| Formula | Symmetry | Method | Result | observed |
|---|---|---|---|---|
| scandium nickel gold carbide Sc₂NiAuC | P4/mmm | r2SCAN | bulk resistivity times mean free path along the axis where the product is largest 13.4 ×10⁻¹⁶ Ω m² | - |
| NaTlCaCl4 | Imma | r2SCAN shifted to the HSE06 gap with spin–orbit coupling | n∞ 1.75; ε_inf 3.07; index of refraction n for 589 nm light 1.79; optical birefringence (λ → ∞) 0.018; birefringence at 589 nm 0.022; Abbe number 27 | - |
| epsilon-niobium nitride | P6₃/mmc | r2SCAN | bulk modulus B 279 GPa | NbN (hexagonal epsilon-NbN, P63/mmc): bulk modulus = 373.3 GPa (ceramic, 300 K, ultrasonic interferometry) |
| Ba2WO5 | Pnma | r2SCAN | electron effective mass m* 1.60 m_0 | - |
| intermetallic CaYAuGa | P4mm | r2SCAN | Ga 4p PDOS per atom integrated over occupied states 2.6; occupied Ga 4p band center relative to the Fermi level -1.72 eV | - |
| CaZr2IrO8 | Cmmm | r2SCAN shifted to the HSE06 gap | calculated onset energy in excess of the band gap Eg 0.16 eV; E_onset (direct absorption, α = 10/μm) 2.00 eV; direct optical absorption coefficient α at λ = 589 nm 19 per μm; ideal PCE at 0.5 μm absorber thickness (direct transitions only) 24.3 % | - |
| barium pyroborate (Ba₂B₂O₅) | P2₁/c | r2SCAN | volume 16 Å³ per atom | - |
| Ba6BiSb2At3 | C2/m | r2SCAN+rVV10 | Ba 5p PDOS per atom integrated over occupied states 6.0; Ba 5p-band center vs. VBM (occupied states) -13.40 eV; Bi 6s PDOS per atom integrated over occupied states 1.8; Bi 6s-band center vs. VBM (occupied states) -8.96 eV; Bi 6p PDOS per atom integrated over occupied states 5.0; Bi 6p-band center vs. VBM (occupied states) -0.43 eV | - |
| intermetallic YCoIn₄ | Pmma | r2SCAN | In 5p PDOS per atom integrated over occupied states 2.2; occupied In 5p band center relative to the Fermi level -3.71 eV | - |
| intermetallic La₃InSn₄ | Fmm2 | r2SCAN | calculated energy gap 0.0 eV | - |
| intermetallic La₃Rh₇Zn₂ | R3̄m | r2SCAN | shear modulus G 45.3 GPa; Young's modulus (Y) 123 GPa; Poisson's ratio σ 0.36; theoretical density 9.79 g/cm3; bulk modulus of elasticity 146 GPa; universal anisotropy index A^U 0.90 | - |
| calcium cobalt gold phosphide CaCoAuP | P4/nmm | r2SCAN | bulk resistivity times mean free path along the axis where the product is largest 48.7 ×10⁻¹⁶ Ω m² | - |
| ScCoSn | P-62m | r2SCAN | formation enthalpy -0.4 eV atom⁻¹ | - |
| Gd2HfS5 | Pnma | r2SCAN shifted to the HSE06 gap | n∞ 2.79; ε_inf 7.81; index of refraction n for 589 nm light 3.04; optical birefringence (λ → ∞) 0.054; birefringence at 589 nm 0.068; E_onset (direct absorption, α = 1/μm) 2.44 eV | - |
| Ba3Cd2Sb4 | C2/m | r2SCAN+rVV10 | Ba 5d contribution to N(EF) in states per eV per Ba atom 0.097; Cd 4d contribution to N(EF) in states per eV per Cd atom 0.003; Sb 5s contribution to N(EF) in states per eV per Sb atom 0.009; Sb 5p contribution to N(EF) in states per eV per Sb atom 0.15 | - |
| lutetium rhenium carbide Lu₂ReC₂ | Pnma | r2SCAN | wavelength at the reflectance minimum 490 nm; reflectance R(λ_dip) 41 % | - |